Formula & Space group & System & Theory & Remark & Atomic volume [A^3/atom] & experiment \\
\hline
PbHg3SSe3 & No. 156 & - & r2SCAN & - & 30.9 & - \\
CrZn & No. 129 & moments aligned in the same direction & LDA & - & 12.1 & - \\
nickel diselenide (NiSe2) & No. 194 & - & rVV10 & - & 19.9 & NiSe2 (Pa-3): volume = 17.67 Å³/atom (diffraction) \\
TaSn2S6 & R-3 & - & rVV10 & - & 23.3 & - \\
Li2MoTe4 & I-42m & - & r2SCAN+rVV10 & - & 32.6 & - \\
Ag3Ga2FeSeS5 & No. 1 & - & PET-OMat-S (machine-learned potential) & - & 22.4 & - \\
CaCu5-type lanthanum pentanickel & No. 191 & - & PBEsol & - & 13.7 & volume = 14.46 Å³/atom (diffraction) \\
La2Cu3Sn6 & I4mm & - & PET-OMat-S (machine-learned potential) & - & 24.2 & - \\
TaIrO4 & No. 31 & - & PBEsol & - & 11.3 & - \\
Cd2ZnS2Se & No. 156 & at 1.5 gigapascals & r2SCAN & - & 23.9 & - \\
FeTiAs & No. 189 & - & TM & doubtful & 14.4 & - \\
ordered Cs0.5Rb0.5F2 & No. 65 & - & r2SCAN & - & 20.0 & - \\
tetrafluoroethylene (C2F4) & No. 14 & - & HSE06+D3 & - & 12.9 & - \\
Ti4MoRh3 & No. 123 & - & PBEsol & - & 14.6 & - \\
fergusonite LuNbO4 & C2/c & -2% uniaxial strain along [010] & HSE06 & - & 11.7 & - \\
Ti4MoRu3 & P4/mmm & - & r2SCAN & - & 14.8 & - \\
Ga8Pb & No. 139 & - & SevenNet-l3i5 (machine-learned potential) & - & 20.7 & - \\
Ni2In & Pnma & - & r2SCAN & - & 13.5 & Ni2In (P63/mmc): volume = 12.97 Å³/atom (diffraction) \\
ZrTaNb6 & No. 38 & - & PET-OMAD-S (machine-learned potential) & - & 18.0 & - \\
In4AlPAs4 & No. 8 & (001) biaxial strain, ε = -1% & PBEsol & - & 26.1 & - \\
La4PtO8 & No. 65 & - & PBEsol & - & 14.1 & - \\
Pd3Sn4 & No. 12 & - & PBEsol & - & 20.2 & - \\
Cs2NaAlI6 & No. 164 & - & PET-OMat-S (machine-learned potential) & - & 47.3 & - \\
NbRu2Ni & No. 123 & - & BEEF-vdW & - & 14.1 & - \\